Simulation summary

Task: estimate the PBEsol result for InZr4B2S in P-6m2.
Answer: room-temperature resistivity 46.9 μΩ cm

Q: What does LDA give for MgZnGeO4 in Imma (remark: doubtful: it includes the strain energy of another functional's geometry)?
A: The enthalpy of mixing ΔH_mix from the Fd-3m end members Mg2GeO4 and Zn2GeO4 is -4.785 meV/atom.

Task: estimate the HSE06+D3(BJ) result for Hf2SSe2Te in P3m1 (+1.5% uniaxial strain along [11-20], other dimensions held).
Answer: calculated bandgap energy 0.00 eV

Q: What does PBEsol give for Ba2Sb2O5 in P21/c?
A: The lowest Γ-point phonon frequency excluding acoustic modes (imaginary reported as negative) is 37.11 cm^-1, the mean high-frequency relative permittivity is 5.301 and the mean long-wavelength refractive index is 2.302.

Task: estimate the PBEsol result for Ni3In in Pm-3m (+1.2% uniaxial strain along [001]).
Answer: calculated bandgap energy 0.00 eV
Experimentally, unstrained Ni3In (P63/mmc) has a band gap of 0 eV (a metal, no gap).

Q: What does SevenNet-l3i5 (machine-learned potential) give for ZnCdMg2Te4 in R3m?
A: The K0 is 35 GPa.

Q: What does r2SCAN give for PdPtAgTa in I-4m2 (on the lattice of TaRhPtPd)?
A: The DOS within ~0.2 eV of EF is 0.879 states/eV per atom, the Fermi velocity averaged over the Fermi surface is 2.447 10⁵ m/s, the free-carrier plasma energy averaged over all directions is 3.918 eV, the unscreened plasma energy in the basal plane is 4.348 eV, the free-carrier plasma energy in the c direction is 2.869 eV and the (ρλ)_avg over directions is 10.48 10⁻¹⁶ Ω m².

Q: What does PBEsol give for Ga4ZnSr in P6/mmm?
A: The c-axis resistivity–mean free path product is 18.41 10⁻¹⁶ Ω m².

Task: estimate the r2SCAN result for Zr2TiWS8 in C2/m.
Answer: volume per atom 21.2 A^3/atom

Task: estimate the PET-OMat-S (machine-learned potential) result for RuHf2Mg3 in P4/mmm (remark: without LO-TO splitting).
Answer: highest-frequency Γ mode without LO–TO splitting 230 cm^-1

Q: What does HSE06 give for Hf2MoC3 in P3m1?
A: The E_f is -0.05 eV atom⁻¹.

Task: estimate the HSE06 result for AlV2 in Cmcm.
Answer: volume per atom 13.7 A^3/atom

Q: What does r2SCAN give for CaWO4 in I41/a?
A: The lowest Γ-point phonon frequency excluding acoustic modes (imaginary reported as negative) is 84.74 cm^-1.

Q: What does PET-OMat-S (machine-learned potential) give for VZrTa10 in C2/m?
A: The K0 is 170 GPa.

Q: What does LDA give for Al2NP in P-4m2?
A: The lowest Γ-point phonon frequency excluding acoustic modes (imaginary reported as negative) is 107.3 cm^-1.

Q: What does r2SCAN give for GaAgSrN in P4/nmm?
A: The room-temperature resistivity is 26.9 μΩ cm.

Q: What does r2SCAN give for GaMg2PN4 in Pmn21 (+1.6% biaxial strain in the (001) plane)?
A: The longest N bond length in the first coordination shell is 1.690 Å and the ε⊥ (normal to the (001) plane) is -0.938 %.

Task: estimate the r2SCAN result for Al4GaPAs4 in Imm2 (at 6 GPa) (remark: without LO-TO splitting).
Answer: highest-frequency Γ mode without LO–TO splitting 469 cm^-1

Q: What does B3LYP give for quicklime in P42/mnm?
A: The calculated Eg^dir is 4.944 eV.
When CaO (NaCl type, Fm-3m) is measured, the smallest direct gap is 6.88 eV (single crystal, 2 K, direct gap at X point).

Task: estimate the PBEsol result for aluminium vanadate in P2/c.
Answer: volume per atom 9.1 A^3/atom

Q: What does PBEsol give for Al8N5P3 in P3m1?
A: The volume per atom is 13.6 A^3/atom.

Q: What does WC give for TaPt2 in Cmcm?
A: The DOS within ~0.2 eV of EF is 0.444 states/eV per atom and the E − E(I4/mmm) is -6.65 meV/atom.

Q: What does SevenNet-0+D3(BJ) (machine-learned potential) give for Sr2Ba2P2O in I4/mmm (+2% biaxial strain in the (001) plane, other dimensions held)?
A: The lowest Γ-point phonon frequency excluding acoustic modes (imaginary reported as negative) is 45.40 cm^-1.

Q: What does r2SCAN give for L12 Rh3V (+1.2% uniaxial strain along [001]) (remark: without LO-TO splitting)?
A: The highest-frequency Γ mode without LO–TO splitting is 231 cm^-1.